{"compound": "C18H12N4", "space_group": "P-1, no. 2", "system": "+3% biaxial strain in the (001) plane", "method": "r2SCAN+D3(BJ)", "volume [Å³ per atom]": 11, "experiment": "unstrained C18H12N4 (P-1): volume = 11.19 Å³/atom (295 K, diffraction)"}
{"compound": "MnNb4", "space_group": "C2/m, no. 12", "method": "DFT-HSE06", "volume [Å³ per atom]": 16}
{"compound": "CsCl-type RuAl", "system": "-0.8% biaxial strain in the (110) plane", "method": "DFT-HSE06", "volume [Å³ per atom]": 13, "experiment": "unstrained RuAl (Pm-3m): volume = 13.39 Å³/atom (diffraction)"}
{"compound": "IF5", "space_group": "Cmc2_1, no. 36", "system": "at 4 GPa", "method": "r2SCAN+D3(BJ)", "volume [Å³ per atom]": 13, "experiment": "IF5 (C2/c) at ambient pressure: volume = 15.91 Å³/atom (diffraction)"}
{"compound": "Hf2VB6", "space_group": "P6/mmm, no. 191", "method": "PET-MAD-S 1.6 (machine-learned potential)", "volume [Å³ per atom]": 9}
{"compound": "SiGe3", "space_group": "P3m1", "system": "+3% biaxial strain in the (0001) plane", "method": "SCAN", "volume [Å³ per atom]": 23}
{"compound": "ordered Cs0.5Na0.5Br", "space_group": "P4/nmm, no. 129", "system": "-0.75% biaxial strain in the (001) plane", "method": "PET-OMAD-S (machine-learned potential)", "volume [Å³ per atom]": 37}
{"compound": "CaInSn4", "space_group": "Immm, no. 71", "method": "DFT-r2SCAN", "volume [Å³ per atom]": 28}